DFT results

PbSnSTe (R3m, rhombohedral) by DFT-PBE → a-axis lattice constant 4.377 Å, cell parameter along the c axis 22.07 Å
LaYO3 (C2/m, monoclinic) by DFT-r2SCAN → a-axis lattice constant 13.58 Å, length of lattice vector b 3.836 Å, cell parameter along the c axis 6.538 Å, theoretical density 6.087 g/cm^3, nearest-neighbor distance averaged over all atoms 2.301 Å, lattice parameter β (conventional cell) 117.9 °
low quartz (SiO2) by DFT-PBE → a-axis lattice constant 5.023 Å, cell parameter along the c axis 5.511 Å; vs measured: a = 4.913, c = 5.404 Å (quartz (low, below 573 C))
Hf2ZrC2N (P3m1, trigonal), tin atom occupying a hafnium lattice site (SnHf) (next to 6 C), under +2.4% of biaxial strain in the (0001) plane, 12.5% Sn by DFT-PBE → a-axis lattice constant 3.356 Å, cell parameter along the c axis 7.939 Å, doped-site bond distance d_avg, averaged over the 6 nearest neighbours 2.393 Å, volume change per atom 0.129 %
FeB-type TiB by DFT-PBEsol → a-axis lattice constant 6.061 Å, length of lattice vector b 3.034 Å, cell parameter along the c axis 4.529 Å, theoretical density 4.680 g/cm^3, nearest-neighbor distance averaged over all atoms 2.070 Å, shortest interatomic distance d_min 1.804 Å; vs measured: a = 6.14, b = 3.06, c = 4.57 Å (polycrystal, Debye-Scherrer X-ray powder diffraction, on the paper's own axes), density 4.5 g/cm³
β-Ge3N4, aluminum atom occupying a germanium lattice site (AlGe), 1 in 12 by DFT-PBE → a-axis lattice constant 8.148 Å, cell parameter along the c axis 3.102 Å, doped-site bond distance d_avg, averaged over the 4 nearest neighbours 1.862 Å, volume change per atom 0.305 %
Pt3Ni5Si8 (Pm, monoclinic), iron atom occupying a nickel lattice site (FeNi) (site 5 of 5), 1 in 10 by DFT-PBE → a-axis lattice constant 5.316 Å, length of lattice vector b 3.459 Å, cell parameter along the c axis 11.67 Å, doped-site bond distance d_avg, averaged over the 10 nearest neighbours 2.536 Å, volume change per atom -0.380 %
TiSnSSe3, Cl substituting for S in a sheet, 1 in 6 by DFT-PBE → a-axis lattice constant 3.664 Å, length of lattice vector b 6.626 Å, distance between the outermost atomic planes 3.162 Å, doped-site bond distance d_avg, averaged over the 2 nearest neighbours 2.656 Å, relative change in area per atom 1.567 %